{"compound": "RbH", "space_group": "P63/mmc", "measured": "RbH (rock salt, Fm-3m): density 2.59 g/cm³ (X-ray density)", "method": "r2SCAN meta-GGA", "ρ [g/cm³]": 2.702, "mean NN distance [Å]": 2.988, "a-axis lattice constant [Å]": 4.122, "c-axis length [Å]": 7.224, "Rb-site bond length averaged over the 6 nearest neighbours [Å]": 2.988}
{"compound": "Zn2SnO4", "space_group": "I-42d", "method": "DFT (PBEsol)", "average volume per atom [Å³ per atom]": 12.5}
{"compound": "Zr4N2AsSb", "space_group": "P-6m2", "method": "r2SCAN meta-GGA", "ρ(300 K) [uOhm cm]": 48.7}
{"compound": "Hf2Ti2O", "space_group": "P4/mmm", "system": "+2% uniaxial strain along [110], other dimensions held", "method": "rSCAN", "density of states N(E) averaged over approximately E_F ± 0.2 eV [states/eV per atom]": 0.709, "elastic strain energy [meV/atom]": 4.656, "uniaxial stress (tension positive) [GPa]": 5.071}
{"compound": "CsScC2S6", "space_group": "R-3", "system": "on the lattice of CsAlC2S6", "method": "DFT (PBEsol)", "remark": "doubtful", "mean high-frequency relative permittivity": 5.972, "long-wavelength refractive index n_∞ averaged over polarisation directions": 2.444}
{"compound": "Ag2Pt5Pd", "space_group": "Immm", "method": "DFT (PBEsol)", "minimum optical phonon frequency ω_min at the Γ point (imaginary modes negative) [cm^-1]": 80.12}
{"compound": "Sc2Se3", "space_group": "P21/m", "measured": "Sc2Se3 (Fddd): band gap 2.13 eV", "method": "DFT-LDA", "theoretical energy band gap [eV]": 0.61}
{"compound": "Al4GaSbAs4", "space_group": "Imm2", "system": "at p = 6 GPa", "method": "optB88-vdW", "average volume per atom [Å³ per atom]": 22.8}
{"compound": "InRhIrTa", "space_group": "I-4m2", "method": "DFT (PBEsol)", "C13 [GPa]": 192.8, "C33 [GPa]": 387.4, "C44 [GPa]": 98.91, "ħω_p (directional average) [eV]": 2.708, "intraband plasma energy for polarisation parallel to the c axis [eV]": 3.985, "⟨ρλ⟩ (orientational average) [10⁻¹⁶ Ω m²]": 28.11}
{"compound": "Y2C electride", "space_group": "R-3m", "method": "MACE-MPA-0 (machine-learned potential)", "heat of formation [eV atom⁻¹]": -0.34}
{"compound": "VZrSe2Te2", "space_group": "P3m1", "method": "vdW-DF2", "total magnetic moment per atom [Bohr magnetons per atom]": 0.20}
{"compound": "In2CuPSe2", "space_group": "I-4m2", "system": "at p = 2 GPa", "method": "evGW0@r2SCAN", "theoretical E_g (direct) [eV]": 0.276}
{"compound": "Y2Ir3Ga", "space_group": "R-3m", "method": "r2SCAN meta-GGA", "ρ(300 K) [uOhm cm]": 36.1}
{"compound": "Cd2HgSTe2", "space_group": "C2", "method": "PET-OMat-S (machine-learned potential)", "average volume per atom [Å³ per atom]": 29.2}
{"compound": "zinc-blende MgTe", "system": "uniaxial [001] strain of +2.4%, laterally clamped", "measured": "unstrained MgTe (F-43m): band gap 3.6 eV", "method": "HSE06 hybrid DFT", "theoretical energy band gap [eV]": 3.11}
{"compound": "Sb2S2Se", "space_group": "R-3m", "method": "rVV10", "remark": "doubtful: the gap is so narrow that the bands may be inverted", "hole conductivity effective mass (directional harmonic mean) [m₀]": 0.343}
{"compound": "Ti2Mn2Ru", "space_group": "R-3m", "method": "MACE-MPA-0 (machine-learned potential)", "remark": "doubtful: it relaxed to a cell whose proportions differ from the given one's by over 8%", "B_0 [GPa]": 169}
{"compound": "SO2Cl2", "space_group": "Fdd2", "method": "r2SCAN+D3(BJ)", "remark": "without LO-TO splitting", "ω_max(Γ) [cm^-1]": 1425}
{"compound": "PbBeS2", "space_group": "C2/m", "method": "DFT (PBEsol)", "ρ [g/cm³]": 5.682, "mean NN distance [Å]": 2.261, "a-axis lattice constant [Å]": 17.43, "b lattice parameter [Å]": 3.597, "c-axis length [Å]": 8.177, "β angle of the conventional unit cell [°]": 106.5}
{"compound": "Pd2VTaSi4", "space_group": "P4/mmm", "method": "LAK", "average volume per atom [Å³ per atom]": 14.2}
{"compound": "Ga3AlCa4O10", "space_group": "Fmm2", "method": "LAK", "remark": "doubtful: it includes the strain energy of another functional's geometry", "heat of formation [eV atom⁻¹]": -2.84}
{"compound": "sudovikovite (PtSe2)", "system": "[11-20], [0001] shear strain component = +2.25%", "method": "r2SCAN+D3(BJ)", "remark": "without LO-TO splitting", "ω_max(Γ) [cm^-1]": 228}
{"compound": "GaCo4Fe3", "space_group": "P4/mmm", "method": "WC", "density of states N(E) averaged over approximately E_F ± 0.2 eV [states/eV per atom]": 0.533, "spin polarisation in the vicinity of the Fermi level [%]": -33.02, "largest on-site spin moment [Bohr magnetons]": 2.802}
{"compound": "BeLiAs", "space_group": "P4/nmm", "system": "+3% (100) biaxial strain, out-of-plane dimension fixed", "method": "DFT (PBEsol)", "theoretical E_g (direct) [eV]": 1.068}
{"compound": "LiAlTe2O8", "space_group": "C2/m", "system": "on the lattice of LiAlSe2O8", "method": "r2SCANh", "theoretical E_g (direct) [eV]": 2.854}
{"compound": "WTi3N2", "space_group": "Imm2", "method": "revTPSS", "theoretical energy band gap [eV]": 0.00}
{"compound": "SnAuZrHf5", "space_group": "Pmm2", "method": "DFT-LDA", "density of states N(E) averaged over approximately E_F ± 0.4 eV [states/eV per atom]": 0.849}
{"compound": "K4HClBr2", "space_group": "P2/m", "method": "HSE06+BSE", "binding energy of the lowest Q = 0 exciton [eV]": 1.557, "first bright exciton energy E_X [eV]": 3.492, "BSE refractive index at 589 nm": 1.859}
{"compound": "BaNa2P2", "space_group": "I4/mmm", "method": "PET-OMAD-S (machine-learned potential)", "B_0 [GPa]": 34}
{"compound": "NiTiCaAs2", "space_group": "I-4m2", "method": "optB86b-vdW", "heat of formation [eV atom⁻¹]": -0.86}
{"compound": "Ga2CuV", "space_group": "P4/mmm", "method": "DFT-LDA", "average volume per atom [Å³ per atom]": 12.8}
{"compound": "Gd2Si2O7", "space_group": "C2/m", "system": "biaxial ε_∥ = +1.5%, (100) plane", "method": "r2SCAN+SOC", "largest on-site spin moment [Bohr magnetons]": 6.732, "highest atom-resolved orbital moment m_L in absolute value [Bohr magnetons]": 0.004}